* TiCl3 (space group C2/c): r²SCAN+D3(BJ) cell volume per atom 22.7 Å³ per atom; vs experiment: volume = 23.45 Å³/atom (diffraction)
* Al2MnCr (space group P4mm, No. 99), (110) slab, film 8.2 angstroms in thickness: r²SCAN+rVV10 surface energy per unit area 2.23 J m⁻²
* Al3Fe2Mn (space group P4/mmm, No. 123): PBEsol cell volume per atom 11.8 Å³ per atom
* Al4GaAg3Ba2 (space group P-4m2, No. 115): r²SCAN+D3(BJ)+SOC (remark: doubtful: it includes the strain energy of another functional's geometry) E_f -0.25 eV per atom
* ordered Ga0.5Al0.5P0.25As0.75 (space group Pmm2, No. 25): r²SCAN elastic-constant Debye temperature T_D 398.1 K
* rock-salt manganese mononitride (space group Fm-3m, No. 225), substitutional H on the N site, substitution level 1/16: PBEsol+DMFT (remark: not the ground state) highest long-lived on-site d-electron moment in the paramagnetic (PM) phase 3.943 μB, largest instantaneous d-electron local moment 4.089 μB
* indium tantalate (space group Cmmm, No. 65): HSE06 theoretical band gap E_g 4.19 eV
* NbHf4TiC6 (space group P3m1, No. 156), substitutional P on the C site (site 1 of 6), substitution level 1/24: HSE06 (remark: doubtful) density of states N(E) averaged over approximately E_F ± 0.4 eV 0.145 states/eV per atom
* AlB2N3 (space group P63/mcm, No. 193), 2D slab, 5 monolayers: r²SCAN+rVV10 mean nearest-neighbor separation 1.513 Å, height difference Δz between the highest and lowest atoms 14.10 Å, average interlayer spacing 3.516 Å
* TlO3Cl (space group R3m), (11-20) surface, 11.9 Å film: LDA surface energy per unit area 0.33 J m⁻²
* In4PAs3 (space group R-3m), (11-20) surface, 4.0 Å film: r²SCAN surface energy per unit area 0.47 J m⁻²
* ordered ZnS0.4Se0.2Te0.4 (space group I-4m2, No. 119), (100) slab, film 8.1 angstroms in thickness: r²SCAN surface energy per unit area 0.36 J m⁻²
* CuPd9Pt2 (space group P4/mmm, No. 123), neutral N interstitial, 48 atoms/cell: PBEsol density of states N(E) averaged over approximately E_F ± 0.4 eV 1.406 states/eV per atom
* PdTa2S6 (space group C2/m, No. 12): optB88-vdW density of states N(E) averaged over approximately E_F ± 0.4 eV 0.121 states/eV per atom
* Sc8AsPS4 (space group Amm2, No. 38): r²SCAN (remark: doubtful: the cell and its end members may not have kept one structure) enthalpy of mixing ΔH_mix from the Cmcm end members Sc4AsS2 and Sc4PS2 -1.015 meV atom⁻¹
* HfSc4Y (space group Amm2, No. 38), (010) slab, film 9.8 angstroms in thickness: r²SCAN (remark: doubtful: it includes the strain energy of another functional's geometry) surface energy per unit area 1.26 J m⁻²
* Cu3Pd2 (space group C2/m, No. 12), substitutional Ni on the Pd site, substitution level 1/12: AM05 density of states N(E) averaged over approximately E_F ± 0.4 eV 0.490 states/eV per atom
* SnSrBaO4 (space group Cmcm, No. 63): HSE06 E_f -2.45 eV per atom
* ordered Hf0.25Zr0.25Ti0.5S2 (space group P-1, No. 2): PBE0 theoretical band gap E_g 1.76 eV
* KNa2VSe4 (space group I-42m): PBEsol theoretical band gap E_g 0.85 eV
* Zn5MgS5Se (space group P3m1, No. 156), substitutional Te on the Se site, substitution level 1/4: HSE06 (remark: doubtful: it includes the strain energy of another functional's geometry) energy of substitution 0.93 eV
* BaMg2 (space group P63/mmc), La substituting for Ba, 1 in 12: r²SCAN energy of substitution 0.08 eV
* ferroelectric LiNbO3 (space group R3c), Hf substituting for Li, 1 in 8: r²SCAN unit-cell edge length a 5.195 Å, lattice constant c 14.00 Å, mean distance between the dopant and its 6 nearest neighbours 2.094 Å, lattice volume change on a per-atom basis 3.081 %
* Y5Ge3 (space group P63/mcm), Sc substituting for Y (8-fold site), 1 in 20: HSE06 energy of substitution 0.09 eV
* Y2Mg3 (space group P4/mmm, No. 123): r²SCAN density of states N(E) averaged over approximately E_F ± 0.4 eV 0.775 states/eV per atom
* O1-nickel dioxide, substitutional Br on the O site, 16.7% Br-doped: r²SCAN+D3(BJ) theoretical largest gap near E_F 0.539 eV, theoretical HOMO-LUMO gap 0.000 eV
* B3PN2 (space group Cmcm): LDA (remark: doubtful: it includes the strain energy of another functional's geometry) E_f -0.74 eV per atom
* Te2As2S (space group C2/m, No. 12): PET-OMAD-S+D3(BJ) (machine-learned potential) G_Hill 26.50 GPa, isotropic Young's modulus in the Voigt–Reuss–Hill (VRH) scheme 68.83 GPa, ν_VRH 0.299
* Zn8Pd4La (space group C2/m, No. 12), substitutional Ni on the Zn site (14-fold site), substitution level 1/16: TM density of states N(E) averaged over approximately E_F ± 0.4 eV 0.450 states/eV per atom
* ordered GeS0.5Se0.5 (space group P3m1, No. 156), substitutional As on the S site (site 1 of 3), substitution level 1/12: r²SCAN theoretical largest gap near E_F 0.201 eV, theoretical HOMO-LUMO gap 0.000 eV; vs experiment: undoped GeS0.5Se0.5 (alloy, Pnma): band gap = 1.28 eV (optical absorption)
* Ga4Mn3YO12 (space group Im-3, No. 204): HSE06 (remark: not the ground state) compression modulus 221 GPa
* CoOsBaO6 (space group P312, No. 149), neutral native Os interstitial, 27 atoms/cell: r²SCAN cell spin magnetic moment 3 μB